First-principles data

TiNbGe₂(0 1 0) surface (No. 65), film thickness 9.4 Å by DFT (PBEsol) => work function 3.84 eV
Hf₄Ni₄AlSn (No. 83) by r2SCAN meta-GGA (remark: doubtful: it includes the strain energy of another functional's geometry) => energy of mixing from Hf2Ni2Sn and Hf2Ni2Al in the P4/mbm structure -9.336 meV/atom
D03 Fe₃Ni by r2SCAN meta-GGA => volume 11.6 Å³/atom
bcc Fe(1 1 1) surface (No. 229), film thickness 8.9 Å by AM05 => calculated band gap 0.00 eV; vs experimental value: bulk Fe (Im-3m): band gap = 0 eV (a metal, no gap)
CsCl-type CsBr(1 1 0) surface, film thickness 18.0 Å by WC (remark: doubtful: it includes the strain energy of another functional's geometry) => surface energy 0.14 J/m2
ordered In₀.₅Ga₀.₅Se₀.₅Te₀.₅ (No. 156), 2D sheet, 2-layer stack by PBE+D3(BJ) => mean distance to the nearest neighbour 2.643 Å, height between the outermost atoms 13.38 Å, mean spacing of the layers 8.042 Å
TiHfCN (No. 99) by r²SCAN+rVV10 (remark: doubtful: it includes the strain energy of another functional's geometry) => energy of formation -1.61 eV/atom
Sr₆Ca₅La₃ (No. 6) by DFT (PBEsol) => density of states within about 0.4 eV of the Fermi level 1.556 states/eV per atom, energy of mixing from Sr3Ca4 and Sr3La4 in the R3m structure 65.41 meV/atom
ZrCuSiAs (No. 129) by DFT (PBEsol) => energy of formation -0.69 eV/atom
Co₂Al(112̄0) surface (No. 164), film thickness 7.9 Å by r2SCAN meta-GGA (remark: doubtful: it includes the strain energy of another functional's geometry) => surface energy 2.25 J/m2
wurtzite InN (P63mc), (10-10) surface, 6.1 Å film by r2SCAN meta-GGA => ionization energy 5.27 eV
CuSnO₂ (No. 99), 2D sheet, 1-layer by MACE-MPA-0 (machine-learned potential) (remark: doubtful: it includes the strain energy of another functional's geometry) => energy of formation -0.96 eV/atom
aurostibite (AuSb₂), (0 0 1) face, film thickness 10.0 Å by PET-OMat-S (machine-learned potential) => surface energy 0.28 J/m2
Pt₂CoNiCu₄Al₈ (No. 42) by DFT (PBE) => calculated band gap 0.00 eV
Cr₂MoS₆ (No. 12) by PBE+D3(BJ) => density of states within about 0.2 eV of the Fermi level 0.497 states/eV per atom, spin polarisation near the Fermi level 31.73 %, largest spin moment on one atom 1.293 μB
B2 CsI(1 1 0) surface, film thickness 15.9 Å by HSE06 hybrid DFT => calculated smallest direct gap 4.428 eV; vs experimental value: CsI (Pm-3m): band gap = 6.14 eV (at 9 K, by three-photon spectroscopy, on a single crystal)